Calculated properties

RPBE//rev-vdW-DF2 run on fluorite-type PtAl2 [Fm-3m, No. 225] finished: formation enthalpy = -0.88 eV/atom; vs measured: formation enthalpy = -252 kJ/mol, or -0.8706 eV/atom (quoted from the de Boer and Pretorius compilations)
LAK on r²SCAN geometries run on low-density a-InGaZnO4 model with ρ = 5.24 g·cm⁻³, defect-free (remark: such values missed their lab check, which had only other elements; a learned potential made the glass) finished: mean absolute C_Q(¹¹⁵In), avg. of 8 quenched samples = 215 MHz, ¹¹⁵In NMR quadrupolar coupling C_Q (mean absolute value, minimum over 8 melt-quench models) = 204 MHz, ¹¹⁵In NMR quadrupolar coupling C_Q (mean absolute value, maximum over 8 melt-quench models) = 223 MHz, scatter (1σ) of the mean size of the quadrupole coupling C_Q of ¹¹⁵In (over 8 quenched samples) = 7 MHz
optB88-vdW//rev-vdW-DF2 run on dissociation of adsorbed CH3C(CH3)O into adsorbed CH3C(CH2)O and H on Mo(110) (remark: the same calculation in rev-vdW-DF2 missed its lab check) finished: energy barrier for the surface reaction from the adsorbed initial state = 0.51 eV, apparent activation barrier, referenced to the gas-phase reactant = -1.44 eV
r²SCAN+rVV10//rev-vdW-DF2 run on adlayer of RuCp on Ru/Si-terminated CsCl-type RuSi(110), 0.97 nm² cell (remark: not checked against measurements; at best metastable in rev-vdW-DF2; a forced packing, past saturation) finished: average formation energy per adsorbed species at 5.1 per square nanometre, referred to solid ruthenium and the gases CH4 and H2 = 7.18 eV
HSE06 (relaxed in HSE06) run on one extra H2O molecule (intact or dissociated into two OH groups) in amorphous In-Ga-Zn-O (In:Ga:Zn = 4:2:3), at a site beside a void where it rests at charge 0 as two hydroxyls, with O bonded to Zn at 2.00 Å, In at 2.28 Å, In at 2.30 Å, and O bonded to Ga at 1.92 Å, In at 2.25 Å, Fermi level at the conduction band minimum, against water vapour (remark: a learned potential made the glass; not checked against measurements, and a related check on crystals missed; without dispersion; one site in one model) finished: E_f (q = 0) = -1.36 eV
r²SCAN+rVV10 run on H:Si0.5Ge0.5(100)-2×1 with both atoms of every dimer singly H-terminated, band of the antisymmetric Mo-O stretch of O bonded to Mo (one mode per cell) at the reacting site after the step Si-H* + MoO2Cl2 → Si-MoO2Cl* + HCl, 1.2 nm² cell (remark: not checked against measurements; this method's intensities are noisy on Si and Ge, and weak ones by twofold or more; one random arrangement of the alloy; the product may have lower forms) finished: out-of-plane IR intensity per cell = 13 km/mol
r²SCAN+rVV10 run on bare Ru(0001), dicarbonyl(cyclopentadienyl)(ethyl)ruthenium adsorbed on a full inhibitor layer of bis(dimethylamino)dimethylsilane (bound by SiMe2(NMe2)2 → SiC6H17N2* + ½ H2; 1.9 per nm²), 1.57 nm² cell (remark: not checked against measurements) finished: energy of molecular adsorption, with negative values meaning bound = -0.66 eV
r²SCAN + transition-state theory run on interstitial H in amorphous In-Ga-Zn oxide (In:Ga:Zn = 1:4:1), 174-atom sample no. 1 (remark: a learned potential made the glass; not checked against measurements) finished: D(H⁺)/D(D⁺) at 100 °C = 1.5, D(H⁺)/D(D⁺) at 200 °C = 1.4, D(H⁺)/D(D⁺) at 300 °C = 1.4, D(H⁺)/D(D⁺) at 400 °C = 1.3
B2GP-PLYP-D3(BJ)//ωB97X-D3(BJ) run on the gas-phase ion-pair formation e⁻ + PH2Cl → PHCl⁺ + H⁻ + e⁻ (remark: not checked against measurements) finished: thermochemical threshold at 0 K = 11.73 eV
one-shot HSE06 on r²SCAN+rVV10 orbitals and geometries run on freestanding (001)-oriented tetragonal Hf0.5Zr0.5O2 (P42/nmc) thin film with a thickness of 6 cation layers, indexed on a 3.6 × 3.6 × 5.2 Å cell, Hf and Zr in alternate planes, 2×1 cell, bare (remark: this method missed its lab check; it may have no barrier to the lower form; only metastable; the k-mesh can miss a band edge) finished: bulk-referenced ionization potential (average of the two surfaces) = 8.93 eV
HISS run on O vacancy with Mg in place of Hf beside it near the interface of amorphous HfO2 on amorphous InGaZnO4, 0.0 Å into the amorphous HfO2 from interface 1 (remark: one site in one model; one charge is only metastable; includes a wider rearrangement of the stack; the same calculation in HSE06 missed its lab check) finished: trap energy E_T − E_V for the 0/-1 transition, with respect to the a-InGaZnO4 valence band = 5.70 eV, trap energy E_T − E_V for the 0/-2 transition, with respect to the a-InGaZnO4 valence band = 4.70 eV, trap energy E_T − E_V for the -1/-2 transition, with respect to the a-InGaZnO4 valence band = 3.71 eV
CCSD(T)//PBE0-D3(BJ) run on gas-phase reaction InMe2(NCO) → InMe2 + NCO (remark: not checked against measurements) finished: bond dissociation enthalpy at 298 K = 407.3 kJ/mol
PBE0-D3(BJ)//ωB97X-D3(BJ) run on electron-induced loss of a singly charged hydrogen cation from gas-phase CF3CHO leaving neutral CF3CO and 2 free electrons, parent molecule: trifluoroacetaldehyde finished: thermochemical threshold at 0 K = 17.42 eV
RPBE at r²SCAN's lattice run on beta-Si3N4 [P63/m], C on Si's site next to interstitial H, charge -3, C1 symmetry, local vibrational mode: the highest of 3 found about its light atoms, mainly a stretch of C-H (remark: further local modes may be missing) finished: harmonic vibrational wavenumber = 3190 cm-1
LC-ωPBE run on threefold-coordinated Ga atom with one dangling bond and three N neighbours, near the interface between Si3N4 and the polar faces of Al0.25Ga0.75N, 0.6 Å into the Al0.25Ga0.75N from interface 1, the metal face, (0001), of Al0.25Ga0.75N against Si3N4, total charge 0, reaction: Ga• + H2O → Ga-OH + H (remark: one path at one site in one model; the bonds that change differ from those named; the products have a lower arrangement; not checked against measurements) finished: final-state energy relative to the isolated neutral dangling bond and gas-phase H2O = -0.07 eV
harmonic transition-state theory on optB88-vdW//rev-vdW-DF2 run on reaction Cu(hfac)(vtms)* → Cu(hfac)* + vtms* on Al-terminated θ-CuAl2(001) precovered with 15.9 Al per nm², 1.83 nm² cell, hfac: hexafluoroacetylacetonate, vtms: vinyltrimethylsilane, SiC5H12 (remark: the same calculation in rev-vdW-DF2 missed its lab check on clean surfaces' barriers; the surface itself rearranges; only an estimate, as no saddle converged; may be too fast, as any rise to the separated fragments isn't counted; further bonds break past the saddle) finished: log10 of the fraction of gas-phase collisions with the surface that lead to reaction at 300 °C = 0.0
r²SCAN+rVV10//rev-vdW-DF2 run on surface decomposition of SiFI3* to SiI3* + F* on the Si termination of tetragonal-phase MoSi2(112) (remark: the same calculation in rev-vdW-DF2 missed its lab check; the path may rise further; a lower path, on which other bonds change too, may exist; the barrier may be far too high, as the path may not begin at the reactant's lowest pose; only an estimate, as no saddle converged) finished: apparent activation barrier, referenced to the gas-phase reactant = 0.15 eV
harmonic transition-state theory on RPBE//rev-vdW-DF2 run on dissociation of adsorbed CH3N(C)CHCN(CH2)CH3 into adsorbed CH3N(C)CHCN(CH)CH3 and H on Co(0001) finished: log10(k_1/s⁻¹), forward step, T = 200 °C = 8.4, log10(k_1/s⁻¹), forward step, T = 300 °C = 9.3, log10(k_1/s⁻¹), forward step, T = 400 °C = 9.9, log10 of the site-normalized backward rate constant in s⁻¹ at unit coverages, 300 °C = 5.7
HSE06-D3(BJ)//r²SCAN+rVV10 run on Cl-terminated m-HfO2(-111) (9.2 Cl nm⁻²), reaction Hf* + 4 Cl* + 2 Hhfac(g) → Hf vacancy + HfCl2(hfac)2(g) + 2 HCl(g) at a top Hf atom (originally bonded to 4 O and 3 Cl), 1.31 nm² cell (remark: r2SCAN+rVV10 missed its lab check on which materials etch; includes the strain of a crowded layer; may include a rearrangement of the surface) finished: total reaction energy per atom removed = 1.22 eV
r²SCAN run on fcc Rh Σ5 (210)[001] symmetric tilt grain boundary with Sn segregant, substituting for Rh, 6.19 solute atoms per nm² finished: minimum Sn–Rh separation = 2.81 Å, QTAIM (Bader) atomic charge of the Sn solute = 0.73 e, normal expansion relative to the clean grain boundary = 0.29 Å
PBEsol on r²SCAN geometries run on aluminum interstitial in amorphous Zr2Al2O7, charge +3, Fermi level at mid-gap, mean over cells' lowest sites (remark: not checked against measurements; a learned potential made the glass) finished: solution energy referenced to bulk Al = -3.25 eV, solution energy referenced to the isolated Al atom = -7.06 eV
HSE06 on r²SCAN+rVV10 geometries run on 2H-WSe2:Ta (P63/mmc, 12.5% W-site substitution, [Ta] = 2.0×10²¹ cm⁻³), bulk layered crystal, periodic array of neutral dopants, at the undoped r2SCAN+rVV10 lattice, no spin-orbit coupling (remark: not checked against measurements) finished: dopant-induced shift of the lowest split conduction-band-edge level in the minority spin channel = 0.090 eV, spectral weight of the lowest level of the split conduction band edge (minority spin) = 79 %, doping-induced energy shift of the second-lowest CBM sublevel, minority spin = 0.212 eV, share of the conduction-band-edge spectral weight in its second-lowest split component (minority spin) = 15 %
transition-state theory on optB88-vdW//r²SCAN+rVV10 run on clean W(110), reaction HfCl4 → HfCl3* + Cl* at a full inhibitor layer of butanethiol (bound by BuSH → C4H9* + S* + ½ H2; 2.7 per nm²), less one molecule per cell,, 1.48 nm² cell, gas at 10 Pa (remark: not checked against measurements; an unconfirmed saddle; with estimated vibrations) finished: log10 k_r (reverse reaction, k_r in s⁻¹) at 250 °C = 10.1, log10 of the reactive sticking probability at 250 °C = 0.0
RPBE//rev-vdW-DF2 run on adsorbed Si(CH3)(OC(CH3)(CHC(CH3)(O))) on nickel (111) (remark: the same calculation in rev-vdW-DF2 missed its lab check) finished: formation energy ΔE_f with respect to gaseous CH4, SiH4, H2O and H2 = 6.10 eV
CCSD(T)//ωB97X-D3(BJ) run on reaction Hf(SH)3(g) → Hf(SH)2(g) + SH(g) (remark: not checked against measurements) finished: BDE(0 K) = 3.78 eV
scalar-relativistic r²SCAN run on Ge + Re system (two neutral atoms in free space), lowest electronic state found, the interaction energy over the bare nuclei's repulsion (remark: not checked against measurements; lacks spin-orbit coupling, which matters here) finished: Coulomb screening factor for atoms 1.6 Å apart = 0.000432, Coulomb screening factor for atoms 1.8 Å apart = 4.38e-05, Coulomb screening factor for atoms 2 Å apart = -0.000141, Coulomb screening factor for atoms 2.2 Å apart = -0.000213
ωB97M-V/SMD//B3LYP-D4 run on first transition state in the aqueous cleavage of the Si-H bond of Si(SiH3)3-H (a cluster model of silicon) by NH2O⁻, 3 further explicit waters, etchant at 1 mol/L, associative path; at this point: Si-O forms finished: Wiberg bond index of the Si–H bond to the leaving group = 0.92, IAO net charge q(Si) of the central atom = 0.15 e, IAO-derived partial atomic charge on the H being displaced = -0.12 e, WBI of the forming Si–O bond = 0.15
scalar-relativistic CCSD(T) run on P + Ga system (two neutral atoms in free space), lowest electronic state found, relative to the separate atoms (remark: not checked against measurements) finished: interaction energy ΔE_int at 1.1 Å = 43.04 eV, interaction energy ΔE_int at 1.2 Å = 27.99 eV, interaction energy ΔE_int at 1.3 Å = 17.83 eV, interaction energy ΔE_int at 1.4 Å = 10.88 eV, interaction energy ΔE_int at 1.5 Å = 6.168 eV, interaction energy ΔE_int at 1.6 Å = 3.052 eV
HSE06 run on interstitial Ti inside the layer in free-standing monolayer 2H-MoS2 (remark: such values missed their lab check) finished: (-/2-) level relative to the valence band maximum = 2.61 eV, (-/2-) level's depth below the conduction band minimum = -0.38 eV, ε(-1/-2) vs. vacuum = -3.77 eV
r²SCAN run on 4H-SiC, H–C complex (H_i–C_Si), 4H polytype, charge -1, Cs symmetry, local vibrational mode: the highest of 3, mainly a stretch of C-H (remark: rough, as the stretch pulls hard on its neighbours) finished: Δω_harm (H→D at the defect) = -691.9 cm-1, harmonic frequency ratio r = ω(H)/ω(D) for deuterium substitution of the defect's hydrogen = 1.364, harmonic vibrational frequency shift on substituting ¹³C for the defect's ¹²C = -6.6 cm-1
HSE06-D3(BJ)//r²SCAN+rVV10 with a CCSD(T) cluster correction run on α-cristobalite SiO2(101) surface with 4.9 single silanols/nm², etch step (*NH)(*O)2SiF + HF(g) + NH3(g) → (*NH)(*O)SiF2 + *OH + NH3(g) (HF breaking the Si-O back bond, with NH3 as the proton's relay; NH in place of one of the site's O neighbours), 1.63 nm² cell (remark: not checked against measurements; a lower adsorbed state, with the proton already passed, may exist) finished: coadsorption energy E_coads of both reactant molecules (negative = bound) = -1.22 eV
ωB97M-V/C-PCM//B3LYP-D4 run on the aqueous reaction SiF3(GeH3) + H2O → SiF3(OH) + GeH4, undissociated molecules at 1 mol/L in pure water, no explicit solvent (remark: checked against only a few measurements) finished: Gibbs free energy of reaction at 25 °C = -110.0 kJ/mol